Simulation summary

Q: What does DFT (r2SCAN) give for MnSnF6 (R-3, #148) (remark: not the ground state; without LO-TO splitting)?
A: The top optical phonon is 589 cm⁻¹.

Q: What does DFT-PBEsol give for beta-BeO (ε_[100] = +4.5%, uniaxial)?
A: The volume is 7.3 Å³ per atom.
Experiment gives unstrained BeO (P42/mnm) a volume of 6.97 Å³/atom (diffraction).

Q: What does DFT-PBEsol give for CsBaAs (P4/nmm, #129)?
A: The elastic constant C33 is 30.89 GPa, the elastic constant C44 is 4.63 GPa, the Poisson's ratio (Hill average) is 0.324, the longitudinal speed of sound in a polycrystal is 2.534 km/s, the transverse speed of sound in a polycrystal is 1.292 km/s and the elastic Debye temperature is 121.9 K.

Task: estimate the hybrid DFT (HSE06) result for Sc3Pt2Al (Immm, #71).
Answer: volume 18.9 Å³ per atom

Task: estimate the r2SCAN-L result for YIr2B2C (I4/mmm, #139).
Answer: energy of formation -0.61 eV per atom

Task: estimate the DFT (r2SCAN) result for LaPdNi4 (Cmmm, #65) (remark: without LO-TO splitting).
Answer: top optical phonon 287 cm⁻¹

Q: What does r2SCAN+rVV10 give for BaFe2PAs (I4mm, #107) (ε_[100] = -1.5%, uniaxial)?
A: The volume is 18.2 Å³ per atom.

Q: What does DFT (r2SCAN) give for Ca6Te2S3Se (C2)?
A: The calculated smallest direct gap is 2.714 eV.